{"formula": "ordered Hf₀.₅Zr₀.₅TaO₄", "sg": "Pm", "case": "-3% strain applied along the [100] axis", "xc": "DFT-r2SCAN", "longest Hf–neighbour distance in the first coordination sphere [Å]": 2.209, "average Poisson strain [%]": 1.048}
{"formula": "C14 Be₂V", "sg": "P6₃/mmc", "xc": "PET-OMat-S (machine-learned potential)", "heat of formation [eV atom⁻¹]": -0.24}
{"formula": "CaZn2P2", "sg": "P-3m1", "case": "-3% uniaxial strain along [0001], other dimensions held", "xc": "DFT-PBEsol", "remark": "doubtful", "average electronic part of the relative permittivity": 11.52, "polarization-averaged long-wavelength refractive index": 3.394}
{"formula": "Bi4PO4Cl", "sg": "C2/m", "xc": "HSE06@PBE", "calculated direct band gap [eV]": 0.982}
{"formula": "γ-indium monoselenide", "case": "uniaxially strained by +2% along [112̄0], zero transverse strain", "xc": "PBE+D3", "E_strained − E_unstrained [meV per atom]": 2.294, "stress along the uniaxial loading direction (positive for tension) [GPa]": 1.195}
{"formula": "vanadium aluminum carbide MAX phase", "sg": "P6₃/mmc", "case": "(0001)-plane biaxial strain: +2%", "xc": "DFT-PBEsol", "volume per atom [Å³/atom]": 12.1}
{"formula": "Co₃Au₃Sn₂", "sg": "R3m", "xc": "PET-OMat-S (machine-learned potential)", "heat of formation [eV atom⁻¹]": 0.14}
{"formula": "Pd₂ZnBi", "sg": "Fm3̄m", "case": "lattice fixed to that of Pd₂AgBi", "xc": "DFT-PBE", "bulk elastic modulus [GPa]": 93}
{"formula": "Ga₃P₂As", "sg": "I4̄m2", "xc": "DFT-PBE", "volume per atom [Å³/atom]": 22.2}
{"formula": "CdZnW2O8", "sg": "P2", "case": "+2.4% uniaxial strain along [100], other dimensions held", "xc": "DFT-PBE", "remark": "doubtful", "electron effective mass m* [m0]": 1.59}
{"formula": "ordered W₀.₅Mo₀.₅N", "sg": "P3m1", "xc": "DFT-PBEsol", "bulk elastic modulus [GPa]": 301}
{"formula": "TiWO₅", "sg": "Cc", "case": "(100)-plane biaxial strain: +2.4%", "xc": "DFT-PBE", "volume per atom [Å³/atom]": 12.2}
{"formula": "InAlNSb", "sg": "R3m", "xc": "PET-MAD-S 1.6 (machine-learned potential)", "elastic stiffness c44 [GPa]": 20.47}
{"formula": "CaCd2As2", "sg": "P-3m1", "case": "-1% biaxial strain in the (0001) plane", "experiment": "unstrained CaCd2As2 (P-3m1): volume 23.99 Å³/atom (diffraction)", "xc": "SevenNet-0 (machine-learned potential)", "volume per atom [Å³/atom]": 24.8}
{"formula": "Sr₂CuO₂Br", "sg": "R3̄m", "experiment": "volume 22.21 Å³/atom (diffraction)", "xc": "PBE+U", "volume per atom [Å³/atom]": 22.7}
{"formula": "Pr₂TiAlO₆", "sg": "R3̄", "xc": "DFT-PBE", "a-axis lattice constant [Å]": 5.484, "c-axis lattice parameter [Å]": 13.27, "density ρ [g/cm^3]": 6.526, "mean nearest-neighbour (NN) spacing [Å]": 2.031}
{"formula": "Ca (calcium)", "sg": "I4/mmm", "experiment": "Ca (α fcc, Fm-3m): density 1550 kg/m³ (298 K)", "xc": "DFT-PBEsol", "a-axis lattice constant [Å]": 4.427, "c-axis lattice parameter [Å]": 4.124, "density ρ [g/cm^3]": 1.647, "mean nearest-neighbour (NN) spacing [Å]": 3.748, "minimum Ca–neighbor distance d_min [Å]": 3.748}
{"formula": "WCoCu", "sg": "P3₁12", "xc": "EAM (force field)", "elastic stiffness c44 [GPa]": 47.98, "Poisson's ratio (Hill)": 0.358, "polycrystalline longitudinal sound velocity [km s⁻¹]": 5.024, "transverse wave speed cT in a polycrystalline solid [km s⁻¹]": 2.363, "θD from elastic constants [K]": 335.9}
{"formula": "ordered AlP₀.₂₅Sb₀.₂₅As₀.₅", "sg": "I4̄", "case": "(001)-plane biaxial strain: +1.6%", "xc": "DFT-PBEsol", "calculated direct band gap [eV]": 0.890}
{"formula": "CuAu-I ordered Ga₀.₅In₀.₅As", "sg": "P4̄m2", "case": "(001)-plane biaxial strain: +1%, cell clamped out of plane", "xc": "DFT-r2SCAN", "E_strained − E_unstrained [meV per atom]": 2.109, "half-trace of the in-plane stress tensor (compression negative) [GPa]": 1.377}
{"formula": "AuGaS2", "sg": "P3m1", "xc": "DFT-PBEsol", "near-Fermi-level density of states (DOS, window half-width ≈ 0.2 eV) [states/eV per atom]": 0.194, "mean carrier speed at the Fermi energy [10⁵ m/s]": 2.349}
{"formula": "ordered Sn₀.₂₅Ge₀.₇₅", "sg": "P6₃mc", "xc": "LAK", "remark": "doubtful", "near-Fermi-level density of states (DOS, window half-width ≈ 0.2 eV) [states/eV per atom]": 0.028}
{"formula": "rhombohedral Bi", "sg": "R-3m", "xc": "DFT-PBE", "lowest q = 0 optical phonon frequency ν_opt (minus sign if imaginary) [cm⁻¹]": 74.25}
{"formula": "Mg₄ZrSnSi₂N₈", "sg": "P1", "xc": "PET-OMat-S (machine-learned potential)", "Voigt–Reuss–Hill shear modulus [GPa]": 75.73, "E_Hill [GPa]": 192.3, "Poisson's ratio (Hill)": 0.269, "polycrystalline longitudinal sound velocity [km s⁻¹]": 7.814, "transverse wave speed cT in a polycrystalline solid [km s⁻¹]": 4.391, "θD from elastic constants [K]": 625.8}